Ta3W2Ru5 in P2/m, +2% biaxial strain in the (001) plane / r²SCAN / density of states within about 0.2 eV of the Fermi level: 0.547 states/eV per atom
wurtzite cadmium oxide in P6_3mc, #186 / LDA / shear modulus (Hill average): 15.08 GPa / Young's modulus (Hill average): 43.32 GPa / elastic constant C11: 152.7 GPa / elastic constant C12: 122.4 GPa / elastic constant C13: 104.8 GPa / elastic constant C33: 107.7 GPa
SnGeTe2 in Cm, #8, +2.25% (001) biaxial strain / PBE / energy relative to the unstrained cell: 4.538 meV/atom / mean in-plane stress, positive in tension: 1.010 GPa
TaMo2CN2 in Cm, #8, -0.8% (100) biaxial strain / PBEsol / longest distance from C to its first shell of neighbours: 2.205 Å / strain normal to the (100) plane: 0.451 %
Co3Fe in Pm-3m, #221 / PET-OMat-S (machine-learned potential) / lowest optical phonon at the zone centre (negative if imaginary): 189.4 cm⁻¹
zinc metastannate in C2/m, #12 / revTPSS / calculated smallest direct gap: 1.579 eV; vs measured: ZnSnO3 (R-3): optical gap 3.7 eV (at an unstated temperature, by optical absorption)
TaSi in Fm-3m / optB88-vdW / elastic constant C44: 38.01 GPa / Poisson's ratio (Hill average): 0.300 / longitudinal speed of sound in a polycrystal: 5.024 km/s / transverse speed of sound in a polycrystal: 2.684 km/s / elastic Debye temperature: 346.4 K
Cd2SbCl in R-3m, #166 / rSCAN / density of states within about 0.2 eV of the Fermi level: 0.250 states/eV per atom / mean Fermi velocity: 6.869 10⁵ m/s
Y2MgP2Br2 in R3m, #160 / LDA / hole mass (harmonic mean over directions): 1.580 m_e
NaCO2 in P21/c, +0.5% uniaxial strain along [010] / WC / mean electron mass: 2.87 m_e
Ta4CN3 in Cmmm, #65 / PBEsol / density of states within about 0.2 eV of the Fermi level: 0.340 states/eV per atom
InAlSb2 in P-4m2, #115 / LDA / energy of formation: -0.1 eV/atom
HfPt3Te8 in C2/m, #12 / PBEsol (remark: doubtful: it includes the strain energy of another functional's geometry) / energy of formation: -0.3 eV/atom
MnCo2Ni in P4/mmm, #123 / optB88-vdW / density of states within about 0.2 eV of the Fermi level: 1.613 states/eV per atom / mean Fermi velocity: 2.166 10⁵ m/s / spin polarisation near the Fermi level: 36.84 % / largest spin moment on one atom: 2.341 μB
copper gallium oxide in I4mm, #107, under 16 GPa / r²SCAN+D3(BJ)-ATM / mean Fermi velocity: 6.070 10⁵ m/s
Co2ZrSi2 in I4/mmm, #139, +2% biaxial strain in (001), no Poisson relaxation / PBEsol / mean distance to the nearest neighbour: 2.385 Å / shortest distance from Zr to its first shell of neighbours: 2.925 Å / longest distance from Zr to its first shell of neighbours: 3.056 Å
Cd4SSe2Te in P3m1, #156, -2% (0001) biaxial strain / PET-OMAD-S (machine-learned potential) / energy relative to the unstrained cell: 5.533 meV/atom / mean in-plane stress, positive in tension: -1.562 GPa
SnSeS in P1, #1, +1% biaxial strain in (001), no Poisson relaxation / HSEsol / calculated smallest direct gap: 1.629 eV
zirconium nitride bromide, nanosheet, in-plane strain: +1%, biaxial / TPSS / electron affinity: 4.6 eV
InAlGa2S6 in Cm, -1.5% uniaxial strain along [010] / HSE06@PBE / calculated band gap: 2.5 eV
Hf2GeSiO8 in I-4, #82, +2.4% biaxial strain in (110), no Poisson relaxation / MACE-MPA-0 (machine-learned potential) / energy relative to the unstrained cell: 16.90 meV/atom / mean in-plane stress, positive in tension: 10.30 GPa
tetragonal SiS2 in I-42d, +1.5% biaxial strain in the (001) plane / LDA / lattice constant a: 5.448 Å / lattice constant c: 8.497 Å / density: 2.429 g/cm³ / mean distance to the nearest neighbour: 2.133 Å / shortest distance from S to its first shell of neighbours: 2.133 Å / longest distance from S to its first shell of neighbours: 2.133 Å; vs measured: unstrained SiS2 (I-42d): a = 5.42, c = 8.718 Å (X-ray diffraction); unstrained SiS2 (orthorhombic, Ibam): density 2.02 g/cm³
KLiTa2O6 in Cmmm, #65 / SevenNet-0 (machine-learned potential) / shear modulus (Hill average): 96.92 GPa / Young's modulus (Hill average): 235.0 GPa / Poisson's ratio (Hill average): 0.212 / longitudinal speed of sound in a polycrystal: 6.348 km/s / transverse speed of sound in a polycrystal: 3.835 km/s / elastic Debye temperature: 541.0 K
rubidium hexafluorohafnate in P-3m1, #164 / HSE06@PBE / calculated band gap: 9.3 eV